* BiCaAsO6 (P312), under biaxial strain of +1% in the (11-20) plane, other dimensions fixed: DFT-PBEsol calculated band-gap energy 1.6 eV
* BaSrAg2S2Se (Cm): DFT-PBEsol heat of formation -1.2 eV atom⁻¹
* Ga5Al3Sr2S14 (P1): DFT-HSE06 mean nearest-neighbour (NN) distance of aluminum for a coordination number of 4 2.254 Å
* CuAu-type GaInAs2, [001] axis strained uniaxially by +1%: PET-OMat-S+D3(BJ) (machine-learned potential) lowest zone-center optical phonon frequency (negative if imaginary) 49.21 cm⁻¹, lattice thermal conductivity at 300 K, averaged over x, y and z 16.52 W m-1 K-1, κ_lat ⊥ c at 300 K 16.78 W m-1 K-1, lattice thermal conductivity parallel to c (300 K) 15.99 W m-1 K-1, directionally averaged lattice thermal conductivity at 300 K without isotope scattering 16.59 W m-1 K-1; vs experiment: unstrained In0.5Ga0.5As (alloy, F-43m): thermal conductivity = 0.05 W/(cm K) (polycrystal, lattice part, minimum of the alloy series)
* GeSi7 (I-42m): DFT (LDA) volume per atom 20 Å³/atom
* Zn4MgSe4Te (Imm2): rVV10 m_e* 0.09 m₀
* GaYI4 (C2/m): rVV10 heat of formation -1.4 eV atom⁻¹
* Sn8S3SeTe4 (R-3m): PET-OMat-S (machine-learned potential) lowest zone-center optical phonon frequency (negative if imaginary) -53.14 cm⁻¹
* NbScO4 (C2/c): DFT-PBEsol volume per atom 11 Å³/atom
* Nb2TiSi2C5 (P3m1), in the ZrNb2Si2C5 lattice: SevenNet-0 (machine-learned potential) (remark: without LO-TO splitting) top zone-centre optical mode 774 cm⁻¹
* Co3CuAl4 (P4/mmm): DFT-PBEsol volume per atom 12 Å³/atom
* Be4CdS2Se3 (Imm2), [010] axis strained uniaxially by +3%: DFT (LDA) calculated E_g (direct) 1.884 eV
* cubic perovskite FeBaO3: r2SCAN-L volume per atom 12 Å³/atom; vs experiment: FeBaO3 (R3m): volume = 13.08 Å³/atom (293 K, diffraction)
* MoCr2Nb2Ta (Cmmm), under biaxial strain of +2.4% in the (010) plane, other dimensions fixed: DFT (LDA) calculated band-gap energy 0.0 eV
* YMg2 (I4/mmm): DFT (LDA) lowest zone-center optical phonon frequency (negative if imaginary) 157.2 cm⁻¹
* ScNi4Pb (Cmmm), on the lattice of ScNi4Ga: HSE03 mean density of states in a window of roughly ±0.2 eV centred on E_F 0.566 states/eV per atom
* W2Ta2S7Se (P3m1): DFT-HSE06 calculated band-gap energy 0.0 eV
* HgMnCl2 (C2/m), +1.6% equibiaxial strain in (010): DFT-HSE06 (remark: doubtful: it relaxed to a cell whose proportions differ from the given one's by over 8%) highest Γ-point phonon frequency of the simulation cell 264.0 cm⁻¹, maximum spin magnetic moment on a single atom 4.624 μB, E_strain 0.813 meV/atom, mean in-plane stress (negative in compression) 0.258 GPa
* 1T-VSe2, [0001] axis strained uniaxially by +2%: r2SCAN+D3(BJ) magnetization M 0.4 Bohr magnetons per atom
* AlInTe3 (P21/m): PET-OMAD-S+D3(BJ) (machine-learned potential) (remark: doubtful: it relaxed to a cell whose proportions differ from the given one's by over 8%) G_VRH 9.35 GPa, E_Hill 25.02 GPa, Voigt-Reuss-Hill Poisson ratio ν_VRH 0.338, polycrystalline longitudinal sound velocity 2.593 km/s, speed of sound (shear waves, polycrystal) 1.283 km/s, Debye temperature Θ_D from the average sound velocity 136.9 K
* MoTa4 (R-3m), [11-20] axis strained uniaxially by +2.25%: DFT-PBEsol mean density of states in a window of roughly ±0.2 eV centred on E_F 1.066 states/eV per atom, E_strain 4.797 meV/atom, uniaxial tensile stress (negative in compression) 4.046 GPa
* BiLiSSe (R3m): PET-OMAD-S (machine-learned potential) bulk modulus B_0 41 GPa
* BeZnBr4 (I222): PBEsol+D3(BJ) (remark: doubtful: it includes the strain energy of another functional's geometry) heat of formation -1.1 eV atom⁻¹
* Bi2Zn4IBr (I-4): DFT-r2SCAN density ρ 5.881 g/cm3, ⟨d_NN⟩ 2.682 Å, lattice parameter along the a axis 6.233 Å, unit-cell parameter c 12.88 Å, ⟨d_NN⟩ (Bi site, 4-fold coordination) 2.635 Å